At the HSE06 hybrid DFT level, Mg5HgSSe5 (R3) shows a unit-cell parameter a of 7.283 Å, a c of 20.46 Å, a crystal density of 3.969 g/cc and a mean nearest-neighbour (NN) spacing of 2.535 Å.
In experiments on Hf3Rh5 (Pbam), the volume is 15.90 Å³/atom (diffraction). According to r2SCAN meta-GGA, Hf3Rh5 (Pbam) has a volume of 16 Å^3/atom.